Calculated properties

Formula & Space group & System & Functional & Remark & Result & measured \\
\hline
MgSnCl₆ & R3̄ & - & SevenNet-l3i5 (machine-learned potential) & - & formation enthalpy -1.22 eV atom⁻¹ & - \\
Ga₂AlPSb₂ & Imm2 & - & WC & - & me* 0.25 m_e & - \\
ScCu₂Ga₃ & P6/mmm & - & r2SCAN+SOC & - & near-Fermi-level density of states (DOS, window half-width ≈ 0.2 eV) 0.277 states/eV per atom & - \\
Li₂MgZnN₂ & R3m & sheared by +4.5% between the [112̄0] and [11̄00] axes & r2SCAN+D4 & - & theoretical energy band gap 1.85 eV & - \\
V₅Ni & P2/m & - & HISS & - & near-Fermi-level density of states (DOS, window half-width ≈ 0.2 eV) 0.676 states/eV per atom & - \\
PbCd₄Te₄Se & Imm2 & - & WC & - & theoretical energy band gap 1.13 eV & - \\
HfIr₇ & Fm3̄m & - & rev-vdW-DF2 & doubtful: it includes the strain energy of another functional's geometry & formation enthalpy -0.38 eV atom⁻¹ & - \\
VPd₂ & Immm & uniaxially strained by -0.8% along [001] & AM05 & - & average volume per atom 13.7 Å^3/atom & unstrained VPd2 (Immm): volume = 14.18 Å³/atom (diffraction) \\